Computed values

## Co1 La2 O4 (space group Ibam)
r²SCAN+U results
calculated minimum vertical gap between the valence and conduction bands: 2.06 eV

## Be1 N4 Si2 Sr1 (space group P-62c)
r²SCAN results
calculated minimum vertical gap between the valence and conduction bands: 3.41 eV

## C1 O3 Pb1 (space group P2_12_12_1)
HSE06 results
calculated minimum vertical gap between the valence and conduction bands: 5.21 eV
experiment: C1 O3 Pb1 (Pnma): band gap 4.4 eV

## F3 K1 Pd1 (space group Pm-3m)
HSE06 results
calculated minimum vertical gap between the valence and conduction bands: 4.04 eV
crystallographic density Dx: 4.25 g/cm³
experiment: F3 K1 Pd1 (orthorhombic, GdFeO3 type, Pnma): density 4.4 g/cm³ (calculated from X-ray cell)

## Ag1 F7 V1 (space group P2_1)
r²SCAN+U results
calculated minimum vertical gap between the valence and conduction bands: 1.07 eV

## As2 Ba2 Zn1 (space group Ibam)
r²SCANh results
calculated minimum vertical gap between the valence and conduction bands: 1.50 eV
crystallographic density Dx: 5.29 g/cm³

## CsHg(PO4)Xe (space group C2)
r²SCAN+rVV10 results
calculated minimum vertical gap between the valence and conduction bands: 3.35 eV

## Al1 Mn1 O6 Sb2 (space group P1)
HSE06 results
calculated minimum vertical gap between the valence and conduction bands: 2.77 eV

## B3 H2 N1 O4 (space group P1)
HSE06 results
calculated minimum vertical gap between the valence and conduction bands: 9.09 eV
crystallographic density Dx: 2.99 g/cm³

## Na1 S2 Sc1 (space group R-3m)
r²SCAN results
calculated minimum vertical gap between the valence and conduction bands: 2.82 eV

## Ba1 Be1 S6 Sn2 (space group P1)
HSE06 results
calculated minimum vertical gap between the valence and conduction bands: 3.00 eV

## B1 Nd1 O3 (space group P-1)
PBE0 results
remark: 4f levels left out
calculated minimum vertical gap between the valence and conduction bands: 7.66 eV

## Na1 Nb1 O3 (space group Im-3)
r²SCAN results
calculated minimum vertical gap between the valence and conduction bands: 2.45 eV
experiment: Na1 Nb1 O3 (Pbcm): smallest direct gap 4.45 eV (295 K, spectroscopic ellipsometry)

## O4 W1 Zn1 (space group F-43m)
PBE results
calculated minimum vertical gap between the valence and conduction bands: 5.07 eV

## Cs1 F5 Zr1 (space group Imma)
r²SCAN results
calculated minimum vertical gap between the valence and conduction bands: 7.30 eV

## As2 Ge1 Li2 (space group Ibam)
HSE06 results
calculated minimum vertical gap between the valence and conduction bands: 1.35 eV

## F4 Na1 Sc1 (space group P2/c)
r²SCAN results
calculated minimum vertical gap between the valence and conduction bands: 7.64 eV

## Li3 S4 Ta1 (space group P-43m)
HSE06 results
calculated minimum vertical gap between the valence and conduction bands: 4.49 eV

## Al1 F6 Li1 Rb2 (space group P-3m1)
HSE06 results
calculated minimum vertical gap between the valence and conduction bands: 9.41 eV

## La1 P1 S2 Si1 (space group Cc)
HSE06 results
calculated minimum vertical gap between the valence and conduction bands: 2.79 eV

## SbBr3Cl2 (space group P63/mmc)
HSE06 results
calculated minimum vertical gap between the valence and conduction bands: 2.08 eV

## Be1 Ge1 Na2 O4 (space group I-4)
r²SCANh results
calculated minimum vertical gap between the valence and conduction bands: 5.69 eV
crystallographic density Dx: 3.61 g/cm³
formation energy ΔEcp relative to the most competing phases: 11 meV per atom

## Li4 O7 V2 (space group C2/m)
PBE results
calculated minimum vertical gap between the valence and conduction bands: 3.45 eV

## Ba1 Cl6 Zr1 (space group R-3)
HSE06 results
calculated minimum vertical gap between the valence and conduction bands: 5.02 eV